Calculated properties

Task: estimate the PET-OMAD-S (machine-learned potential) result for Ta2Pd5Ir5 [No. 10] (superlattice, 1/1 stacking).
Answer: volume 14.7 Å³ per atom

Task: estimate the PET-OMat-S (machine-learned potential) result for La2Y2Mg2AlGa [P4mm] (1 + 1 superlattice).
Answer: volume 27.2 Å³ per atom

Task: estimate the r²SCAN result for Ti2AlO [No. 194].
Answer: volume 12.8 Å³ per atom

Q: What does r²SCAN give for Rb2AgAuC4 [No. 47] (superlattice, 1/1 stacking)?
A: The volume is 26.8 Å³ per atom.

Q: What does r²SCAN give for CoSnPb [No. 125] (superlattice, 2/2 stacking)?
A: The volume is 19.4 Å³ per atom.

Q: What does GGA-PBEsol give for Ti2CuZn3 [No. 166]?
A: The volume is 14.1 Å³ per atom.

Q: What does HSE06+D3(BJ) give for NbS2 [P63/mmc]?
A: The volume is 17.6 Å³ per atom.

Q: What does WC give for Co2LiGe [No. 225]?
A: The volume is 10.7 Å³ per atom.
Experiment gives it a volume of 11.41 Å³/atom (diffraction).

Q: What does GGA-PBEsol give for Ti3Te2Se [R32]?
A: The volume is 19.2 Å³ per atom.

Q: What does r²SCAN give for Hf8VMo [No. 11] (superlattice, 2/2 stacking)?
A: The volume is 20.9 Å³ per atom.

Q: What does GGA-PBEsol give for SrCaAg2AsP [P-3m1] (2 + 2 superlattice)?
A: The volume is 22.1 Å³ per atom.

Task: estimate the r²SCAN result for Au4In4SnBi [P3m1] (2 + 2 superlattice).
Answer: volume 24.9 Å³ per atom

Q: What does HSE give for Ag2InGaO4 [P2/c] (2 + 2 superlattice)?
A: The volume is 13.4 Å³ per atom.

Task: estimate the r2SCAN+rVV10 result for GeAs [I4mm].
Answer: volume 20.2 Å³ per atom

Task: estimate the GGA-PBEsol result for Zr3Ta3Ir2 [No. 155].
Answer: volume 17.9 Å³ per atom

Q: What does GGA-PBEsol give for Ti2Ta2NbWCo2 [No. 115] (superlattice, 2/2 stacking)?
A: The volume is 14.8 Å³ per atom.

Task: estimate the PET-OMAD-S (machine-learned potential) result for TlSnBi [No. 156].
Answer: volume 28.6 Å³ per atom

Q: What does GGA-PBEsol give for WCrNi [No. 74]?
A: The volume is 12.2 Å³ per atom.

Q: What does BLYP give for NbAl [No. 123]?
A: The volume is 17.4 Å³ per atom.

Q: What does GGA-PBEsol give for Co2PtCu3 [No. 38]?
A: The volume is 11.8 Å³ per atom.

Q: What does PET-OMat-S (machine-learned potential) give for LaAg2AlIn [I4mm] (1 + 1 superlattice)?
A: The volume is 23.4 Å³ per atom.

Task: estimate the SevenNet-l3i5 (machine-learned potential) result for AgCO3 [No. 167].
Answer: volume 12.2 Å³ per atom

Q: What does LDA give for zinc-blende CdSe?
A: The volume is 27.0 Å³ per atom.
Experimentally, CdSe (P63mc) has a volume of 28.05 Å³/atom (diffraction).

Q: What does r²SCAN give for In4HgSeTeS [No. 10] (superlattice, 3/3 stacking)?
A: The volume is 26.4 Å³ per atom.

Task: estimate the LDA result for InBr [No. 225].
Answer: volume 32.1 Å³ per atom
In experiments on InBr (Cmcm), the volume is 32.67 Å³/atom (diffraction).

Task: estimate the PET-MAD-S 1.6 (machine-learned potential) result for YCu3As2 [No. 164].
Answer: volume 16.2 Å³ per atom

Q: What does Stillinger-Weber (force field) give for ordered CdSe0.5S0.5 [No. 156] (superlattice, 3/3 stacking)?
A: The volume is 26.2 Å³ per atom.

Q: What does r²SCAN give for Hg3ZnS2Te2 [P3m1]?
A: The volume is 29.0 Å³ per atom.

Task: estimate the MACE-MPA-0 (machine-learned potential) result for ZnInPO [No. 26].
Answer: volume 18.3 Å³ per atom

Task: estimate the r²SCAN result for Rh8CuNi [No. 123] (superlattice, 1/1 stacking).
Answer: volume 13.3 Å³ per atom

Task: estimate the GGA-PBEsol result for CrCoCuIn [No. 129] (superlattice, 1/1 stacking).
Answer: volume 13.5 Å³ per atom

Task: estimate the PET-OMat-S (machine-learned potential) result for YNi4In [No. 216].
Answer: volume 14.5 Å³ per atom